Calculated properties

PBE gives Cd2 Te3 Zn1 in No. 8 (-0.5% [001] uniaxial strain) a volume of 34 Å3/atom.

PET-OMat-S (machine-learned potential) gives Cu6 Pt3 Ta1 Ti2 in No. 25 a volume of 14 Å3/atom.

r2SCAN gives A15 V3Sb a volume of 15 Å3/atom. As measured, V3Sb (Pm-3n) has a volume of 14.71 Å³/atom (diffraction).

revPBE gives Al2 Hf1 O6 Sr1 in No. 123 a volume of 11 Å3/atom.

SevenNet-l3i5+D3(BJ) (machine-learned potential) predicts that As4 Ge3 in No. 220 (-1.6% biaxial strain parallel to (001)) has a volume of 22 Å3/atom.

PBE+U gives Cr1 O5 Tl1 V1 in No. 31 a volume of 18 Å3/atom.

PET-MAD-S 1.6 (machine-learned potential) gives F1 La1 Mg2 Te3 in No. 187 (+1.6% biaxial strain parallel to (0001)) a volume of 26 Å3/atom.

PET-OMat-S (machine-learned potential) predicts that Ce3 Cl3 O6 Ta1 in No. 176 (+2.4% biaxial strain parallel to (0001)) has a volume of 16 Å3/atom. Experiment gives unstrained Ce3 Cl3 O6 Ta1 (P63/m) a volume of 15.49 Å³/atom (diffraction).

MACE-MPA-0 (machine-learned potential) gives Ge2 Hf1 O8 Zr1 in No. 82 (-0.5% [110] uniaxial strain) a volume of 11 Å3/atom.

PBE predicts that Cu4 Ni1 in No. 12 (-1.5% biaxial strain parallel to (001)) has a volume of 12 Å3/atom.

PBEsol gives Na2 S6 Te1 V3 in No. 189 a volume of 18 Å3/atom.

MACE-MPA-0 (machine-learned potential) predicts that Al5 Nb3 in No. 47 has a volume of 16 Å3/atom.

PBE+D3 gives S1 Te1 Zn2 in No. 160 (-1.6% biaxial strain parallel to (0001)) a volume of 24 Å3/atom.

PBEsol gives FePd (iron palladium) in No. 221 (remark: not the ground state) a volume of 14 Å3/atom.

PET-OMat-S (machine-learned potential) gives delta-vanadium pentoxide in No. 15 a volume of 11 Å3/atom. Experiment gives V2O5 (Pmmn) a volume of 12.91 Å³/atom (diffraction).

PBE predicts that As1 Cr6 P4 Tb2 in No. 139 has a volume of 16 Å3/atom.

PET-OMAD-S (machine-learned potential) gives Na2 S4 W1 Zr1 in No. 187 (+1% biaxial strain parallel to (11-20)) a volume of 18 Å3/atom.

PBE gives kagome LuMn6Sn6 in P6/mmm (no spin) a volume of 17 Å3/atom.

PBE predicts that O3 Se3 Sr2 Zr2 in No. 47 has a volume of 22 Å3/atom.

PBE gives Sn7Si5 in P3m1 a volume of 29 Å3/atom.

GFN1-xTB (tight binding) gives Si7Ge in P-43m (+1.2% biaxial strain in the (001) plane) a volume of 23 Å3/atom.

PBEsol predicts that Ag2 C4 N4 S4 Zn1 in No. 15 (-1.5% [100] uniaxial strain) has a volume of 20 Å3/atom. As measured, unstrained Ag2 C4 N4 S4 Zn1 (C2/c) has a volume of 19.50 Å³/atom (178 K, diffraction).

SevenNet-0+D3(BJ) (machine-learned potential) predicts that Al1 Ga2 O6 Sc1 in No. 8 has a volume of 10 Å3/atom.

PBE+rVV10L gives Hf2MoCN2 in P3m1 (-1% biaxial strain in the (0001) plane) a volume of 11 Å3/atom.

PBEsol gives Mn3 Ni2 Pt1 Sb3 in No. 156 (-3% biaxial strain parallel to (0001)) a volume of 17 Å3/atom.

PBE gives Ba2YNbO6 in Fm-3m a volume of 15 Å3/atom. When it is measured, the volume is 14.99 Å³/atom (diffraction).

PBEsol predicts that Co3 Fe1 in No. 12 (-1.2% biaxial strain parallel to (001)) has a volume of 10 Å3/atom.

PBEsol+D3(BJ) predicts that Mg4 Se1 Te3 in No. 25 has a volume of 30 Å3/atom.

PBEsol predicts that Mn1 O4 V1 in No. 65 has a volume of 9 Å3/atom.

r2SCAN+D3(BJ) predicts that Cd1 Mg2 O8 Sn5 in No. 6 (P = 2 GPa) has a volume of 16 Å3/atom.

PBE gives Ag4 Cd1 La2 Tl1 in No. 123 a volume of 24 Å3/atom.

PBE predicts that CdHgAsBr in R3m (-1.2% uniaxial strain along [0001]) has a volume of 33 Å3/atom.